DFT results

According to GGA-PBEsol, LiNbO2S (Cc) has a min. Nb–1NN distance of 1.846 Å and a maximum first-shell bond length around niobium of 2.174 Å.
At the GGA-PBEsol level, beta-quartz germanium(IV) oxide shows an atomic volume of 16.5 Å³ per atom. Experiment gives GeO2 (P42/mnm) a volume of 9.21 Å³/atom (diffraction).